Computed values

LDA predicts that Ti2N2S (space group Cmc21, #36) (pressurized to 2 GPa) has a volume of 16.0 Å³ per atom.
r2SCAN gives Sn2GeSiO8 (space group I-4, #82) a lattice constant a of 4.746 Å, a lattice constant c of 10.74 Å, a density of 6.402 g/cm³ and a mean distance to the nearest neighbour of 1.778 Å.
PET-OMat-S+D3(BJ) (machine-learned potential) gives W2SSe3 (space group P3m1, #156) (uniaxial [1-100] strain of -0.5%) an energy relative to the unstrained cell of 0.284 meV/atom and a uniaxial stress, positive in tension of -0.957 GPa.
PBEsol predicts that Ba2YCu3O8 (space group P4/mmm, #123) (biaxially strained by +1% in the (001) plane) has a density of states within about 0.4 eV of the Fermi level of 0.531 states/eV per atom, an energy relative to the unstrained cell of 2.271 meV/atom and a mean in-plane stress, positive in tension of 3.283 GPa.
r2SCAN gives CaCeRu2O6 (space group R32, #155) (pressurized to 2 GPa) a net moment of 0.20 μB per atom.
PBEsol gives InGaP2 (space group R-3m) a volume of 18.4 Å³ per atom.
MACE-MPA-0 (machine-learned potential) predicts that FeCoNi2B2 (space group Fmm2) has a bulk modulus of 243 GPa.
PET-MAD-S 1.6 (machine-learned potential) gives InScN2 (space group P3m1, #156) (biaxially strained by -1% in the (0001) plane) a volume of 14.9 Å³ per atom.
PBE+D4 predicts that rock-salt AgF (space group Fm-3m) has a volume of 15.2 Å³ per atom. When it is measured, the volume is 14.89 Å³/atom (diffraction).
MACE-MPA-0 (machine-learned potential) gives PbAu2Se4 (space group I41/a, #88) an energy of formation of -0.17 eV per atom.
PBE predicts that GeBi2S2Te2 (space group I-4m2) (at 4 GPa) has a theoretical band gap of 0.00 eV.
WC gives karrooite (MgTi2O5) (space group Cmcm) (remark: doubtful: it includes the strain energy of another functional's geometry) an energy of formation of -3.08 eV per atom. Experimentally, it has a formation enthalpy of -2509.3 kJ/mol (298 K, solution calorimetry).
PET-OMAD-S (machine-learned potential) predicts that ZnPb2 (space group I4/mcm) has a volume of 24.9 Å³ per atom.
MACE-MPA-0 (machine-learned potential) predicts that Sc2GaAlSe6 (space group R3, #146) (remark: without LO-TO splitting) has a top optical phonon of 280 cm⁻¹.
r2SCAN gives MoN (space group P63/mmc, #194) (biaxially strained by -3% in the (0001) plane) a theoretical band gap of 0.00 eV. Experiment gives unstrained MoN (phase not stated) a band gap of 0 eV (a metal, no gap).
PBE gives hexagonal LaCl3 (biaxially strained by +3.6% in the (0001) plane) a volume of 28.4 Å³ per atom.
PBE gives Pb2O3 (space group P21/c, #14) (remark: doubtful) a mean electron mass of 1.74 electron masses.
PET-MAD-S 1.6 (machine-learned potential) gives HfTi4CN4 (space group Imm2, #44) (remark: without LO-TO splitting) a top optical phonon of 598 cm⁻¹.
r2SCAN predicts that HfSiO4 (space group R-3m, #166) (biaxially strained by -0.75% in the (0001) plane) has a mean electron mass of 0.65 electron masses.
PBEsol gives Zn5S4Se (space group R3m, #160) (under uniaxial strain of +1% in the [1-100] direction, other dimensions fixed) a mean electron mass of 0.15 electron masses.
r2SCAN predicts that Ti3Mo5N8 (space group Pmm2, #25) (uniaxial [001] strain of +3%) has a volume of 10.0 Å³ per atom.
r2SCAN predicts that GaAl2AsSb2 (space group Imm2) (at 6 GPa) has a volume of 24.9 Å³ per atom.
r2SCAN predicts that Pb2AlTaO6 (space group P4/mmm, #123) (remark: doubtful) has a mean electron mass of 0.44 electron masses.
HSE06@PBE predicts that Cs4As3Cl3 (space group Cm, #8) (+2% biaxial strain parallel to (001), zero out-of-plane strain) has a theoretical band gap of 1.03 eV.